Simulation summary

Calculations on Cs2AgAsCl6 (space group P4/mmm, no. 123) with PET-MAD-S 1.6 (machine-learned potential) yield a lowest optical-branch frequency at the BZ center (negative for an imaginary mode) of -149.3 1/cm. Calculations on hydrophilite (calcium chloride) (+2.4% biaxial strain in the (010) plane, other dimensions held) with PBE yield a lowest optical-branch frequency at the BZ center (negative for an imaginary mode) of 33.41 1/cm, an average high-frequency dielectric constant of 2.682 and a n∞ (orientational average) of 1.638. When unstrained CaCl2 (Pnnm) is measured, the refractive index is 1.52 (at 589 nm, 298 K). With MACE-MPA-0+D3(BJ) (machine-learned potential), we obtain for HfZrS3Se (space group P3m1, no. 156) (+2% uniaxial strain along [0001], other dimensions held) a lowest optical-branch frequency at the BZ center (negative for an imaginary mode) of 21.08 1/cm. With PBEsol, we obtain for nickel monosilicide (space group Pmmn, no. 59) (+2.4% biaxial strain in the (100) plane, other dimensions held) a lowest optical-branch frequency at the BZ center (negative for an imaginary mode) of 162.6 1/cm. Calculations on NaCrTeS4 (space group P2/m, no. 10) with PET-OMat-S (machine-learned potential) yield a lowest optical-branch frequency at the BZ center (negative for an imaginary mode) of 81.85 1/cm. With PBE, we obtain for InGaPSb (space group P3m1, no. 156) (+2% biaxial strain in the (0001) plane) a lowest optical-branch frequency at the BZ center (negative for an imaginary mode) of 41.43 1/cm. Calculations on ReO3-type tungstic oxide (-0.5% biaxial strain in the (001) plane) with AM05 yield a lowest optical-branch frequency at the BZ center (negative for an imaginary mode) of -293.3 1/cm. With PET-OMAD-S (machine-learned potential), we obtain for Al2Ru (space group P-3m1) (on the lattice of Al2Cu) a lowest optical-branch frequency at the BZ center (negative for an imaginary mode) of 164.5 1/cm. With PET-MAD-S 1.6+D3(BJ) (machine-learned potential), we obtain for MgZnPF (space group P-6m2, no. 187) a lowest optical-branch frequency at the BZ center (negative for an imaginary mode) of 56.90 1/cm. With r2SCAN, we obtain for a sheet of MoSSe (+4.8% biaxial strain in its plane) a lowest optical-branch frequency at the BZ center (negative for an imaginary mode) of 113.2 1/cm. With PBEsol, we obtain for InGaAl2P4 (space group P3m1) (+1.5% biaxial strain in the (0001) plane) a lowest optical-branch frequency at the BZ center (negative for an imaginary mode) of 53.98 1/cm. Calculations on GeTiO4 (space group Cmmm, no. 65) (on the lattice of GeSiO4) with PBE yield a lowest optical-branch frequency at the BZ center (negative for an imaginary mode) of -102.6 1/cm, an average high-frequency dielectric constant of 5.578 and a n∞ (orientational average) of 2.362. Calculations on Sr2H2ClBr (space group P4mm, no. 99) with PET-OMAD-S (machine-learned potential) yield a lowest optical-branch frequency at the BZ center (negative for an imaginary mode) of 88.23 1/cm. With SevenNet-l3i5 (machine-learned potential), we obtain for BaSr2Ti3O9 (space group P-3m1, no. 164) a lowest optical-branch frequency at the BZ center (negative for an imaginary mode) of -163.7 1/cm. Calculations on sinoite (disilicon dinitride oxide) (+1% uniaxial strain along [100]) with PET-MAD-S 1.6+D3(BJ) (machine-learned potential) yield a lowest optical-branch frequency at the BZ center (negative for an imaginary mode) of 183.0 1/cm. Calculations on alpha-stannous oxide (+2% biaxial strain in the (001) plane) with LDA yield a lowest optical-branch frequency at the BZ center (negative for an imaginary mode) of 109.0 1/cm. Calculations on SnZr2SiO8 (space group Cmm2, no. 35) with SevenNet-0+D3(BJ) (machine-learned potential) yield a lowest optical-branch frequency at the BZ center (negative for an imaginary mode) of 86.23 1/cm. With PET-OMat-S (machine-learned potential), we obtain for LiRuGa2 (space group Fm-3m, no. 225) a lowest optical-branch frequency at the BZ center (negative for an imaginary mode) of 154.4 1/cm. With PBE+D3(BJ), we obtain for β-zirconium nitride chloride a lowest optical-branch frequency at the BZ center (negative for an imaginary mode) of 123.4 1/cm, an average high-frequency dielectric constant of 5.605, a n∞ (orientational average) of 2.368 and an optical anisotropy Δn (ne − no) of -0.461. When it is measured, the electronic permittivity is 5 (in the basal plane, optical reflectivity). Calculations on β-silicon nitride (+1% uniaxial strain along [0001], other dimensions held) with PBE yield a lowest optical-branch frequency at the BZ center (negative for an imaginary mode) of 175.7 1/cm, an average high-frequency dielectric constant of 4.285, a n∞ (orientational average) of 2.070 and an optical anisotropy Δn (ne − no) of 0.028. Experiment gives unstrained Si3N4 (P63/m) an electronic permittivity of 4. Experiment gives unstrained Si3N4 (β, P63/m) a refractive index of 2.02 (single crystal, at 589 nm, in the basal plane, immersion). With MACE-MPA-0 (machine-learned potential), we obtain for WMoO4 (space group P-421m) (remark: doubtful: it relaxed to a cell whose proportions differ from the given one's by over 8%) a lowest optical-branch frequency at the BZ center (negative for an imaginary mode) of 126.8 1/cm. With r2SCAN+D3(BJ), we obtain for Sc2InGaO6 (space group R3, no. 146) a lowest optical-branch frequency at the BZ center (negative for an imaginary mode) of 157.1 1/cm, an average high-frequency dielectric constant of 4.309, a n∞ (orientational average) of 2.076 and an optical anisotropy Δn (ne − no) of -0.054. With MACE-MPA-0 (machine-learned potential), we obtain for SrCaS2 (space group R-3m, no. 166) a lowest optical-branch frequency at the BZ center (negative for an imaginary mode) of 119.0 1/cm. With AM05, we obtain for SnSi7 (space group P-43m) (-1% biaxial strain in the (001) plane) a lowest optical-branch frequency at the BZ center (negative for an imaginary mode) of 88.78 1/cm.